Simulation summary

Ba₂TiRuO₆ [Fm3̄m, no. 225]
functional: PBEsol+SOC
net spin moment: 0.20 μB/atom

InAl4P4As [R3m], neutral In vacancy, 40-atom cell, from the pure elements
functional: DFT (r2SCAN)
remark: doubtful
formation energy: 4.20 eV

Al₈N₇P [Cm, no. 8], neutral Al vacancy defect (site 2 of 8), 32-atom cell, chemical potentials of the pure elements
functional: DFT-PBEsol
formation energy: 4.00 eV

NbV₆Mo₂ [C2/m, no. 12], (100) face, film thickness 9.1 Å
functional: rev-vdW-DF2
vacuum work function: 4.18 eV

corundum-type indium sesquioxide, (112̄0) face, film thickness 5.5 Å
functional: DFT-PBEsol
surface energy: 1.31 J/m2

FeWO4Cl [P4/nmm]
functional: TASK
remark: not the ground state
calculated E_gap: 2.29 eV

rutile ruthenium oxide, (110) face, film thickness 6.3 Å
functional: DFT (r2SCAN)
near-Fermi-level density of states (DOS, window half-width ≈ 0.2 eV): 0.768 states/eV per atom

CuInSn [P4₂/mmc, no. 131], (101) face, film thickness 7.3 Å
functional: HSE12
remark: doubtful: it includes the strain energy of another functional's geometry
surface energy: 0.64 J/m2

MoWOsTe₄ [P1̄, no. 2]
functional: PBEsol+U
hole conductivity effective mass (directional harmonic mean): 0.492 m_e

Zn5S2SeTe2 [Cm], (010) surface, 6.0 Å film
functional: DFT-PBEsol
CBM depth below vacuum: 3.75 eV

Ti2TaSb [P42/mmc], neutral Ta-on-Sb antisite, 32-atom cell
functional: DFT (r2SCAN)
mean outward relaxation of the nearest neighbours around the defect: -0.053 Å
maximum host-atom displacement: 0.072 Å

BaY3Ru [Pmma], (001) surface, 19.9 Å film
functional: DFT-PBEsol
surface energy: 0.64 J/m2

RhAg₂F₈ [C2/m, no. 12], (100) face, film thickness 9.6 Å
functional: DFT (r2SCAN)
remark: doubtful
vacuum work function: 7.43 eV

LaPd₂SbP [P4/nmm, no. 129], (100) face, film thickness 6.7 Å
functional: DFT (r2SCAN)
vacuum work function: 4.08 eV

BiCo2F9 [P321], O substituting for F (next to 1 Co), 1 in 27
functional: DFT (r2SCAN)
remark: not the ground state; doubtful: the cells may differ in a second way, such as a distortion that only some of them made, so their differences needn't come from the stated change
near-Fermi-level density of states (DOS, window half-width ≈ 0.4 eV): 0.068 states/eV per atom
spin polarization around the Fermi energy: -75.98 %

In₃P₂As [P6₃mc, no. 186], (101̄0) face, film thickness 10.9 Å
functional: HSEsol
CBM depth below vacuum: 3.99 eV

In₄S₂SeTe₃ [Imm2, no. 44]
functional: DFT (r2SCAN)
average volume per atom: 26.8 Å³/atom

RuRhFe2P4 [Pm]
functional: DFT-PBEsol
net spin moment: 0.02 μB/atom

MgSc₄AgZn₂ [R3̄m, no. 166], (112̄0) face, film thickness 11.9 Å
functional: DFT (r2SCAN)
near-Fermi-level density of states (DOS, window half-width ≈ 0.2 eV): 0.934 states/eV per atom

KMnSbI6 [P312], neutral K interstitial, 27-atom cell
functional: hybrid DFT (HSE06)
remark: doubtful: the moment doesn't fit the electron count, so bands are partly filled on this k-mesh
calculated largest gap near EF: 2.827 eV
calculated E_gap (HOMO-LUMO): 0.000 eV
total magnetization of the cell: 14.75 μ_B
largest local magnetic moment (spin contribution): 4.641 μ_B

ordered Mg₂.₅Zn₀.₅Ag [Pbam, no. 55], Ni incorporated on the Zn sublattice, site fraction 1/4
functional: hybrid DFT (HSE06)
near-Fermi-level density of states (DOS, window half-width ≈ 0.4 eV): 0.266 states/eV per atom

Pd8AgZn2 [C2/m], neutral H interstitial, 33-atom cell
functional: DFT (r2SCAN)
near-Fermi-level density of states (DOS, window half-width ≈ 0.4 eV): 0.676 states/eV per atom

GaAlInN₃ [Cc, no. 9]
functional: GW (G0W0 from HSE06)
median optical transition energy E_med: 8.819 eV

KLaIn₂Cl₆ [R3, no. 146], neutral Cl vacancy defect (site 1 of 2), calculated in a cell of 30 atoms
functional: hybrid DFT (HSE06)
mean outward relaxation of the nearest neighbours around the defect: -0.311 Å
maximum host-atom displacement: 0.878 Å

In₅Sn₂Bi₄ [P2/m, no. 10]
functional: hybrid DFT (HSE06)
near-Fermi-level density of states (DOS, window half-width ≈ 0.4 eV): 0.433 states/eV per atom

palladium metaarsenate [P3̄1m, no. 162], (112̄0) face, film thickness 9.8 Å
functional: DFT-PBEsol
ionization potential (IP): 6.58 eV

manganese monosulfide [Cmc2₁, no. 36], N incorporated on the S sublattice, site fraction 1/16
functional: DFT-PBEsol
total magnetization of the cell: 1 μ_B
largest local magnetic moment (spin contribution): 3.354 μ_B

Mg₂Pb₃S₄Se [R3̄m, no. 166], (112̄0) face, film thickness 4.0 Å
functional: DFT (r2SCAN)
ionization potential (IP): 5.51 eV

barium metavanadate [C222, no. 21], Ge incorporated on the vanadium sublattice (site 1 of 2), site fraction 1/6
functional: DFT (r2SCAN)
total magnetization of the cell: 1 μ_B
largest local magnetic moment (spin contribution): 0.435 μ_B

Ti3CN2 [P21/m], Ge substituting for C, 1 in 4
functional: rev-vdW-DF2
remark: doubtful: it includes the strain energy of another functional's geometry
energy of substitution: 4.53 eV

bismuth tetroxide [P1̄, no. 2]
functional: DFT (LDA)
calculated largest gap near EF: 1.273 eV
calculated E_gap (HOMO-LUMO): 1.273 eV
experimental value: BiO2 (C2/c): optical gap = 2.0 eV (at an unstated temperature)

TlAlI₄ [P2₁/c, no. 14], neutral I vacancy defect (site 1 of 4), calculated in a cell of 24 atoms
functional: hybrid DFT (HSE06)
mean outward relaxation of the nearest neighbours around the defect: -0.270 Å
maximum host-atom displacement: 0.316 Å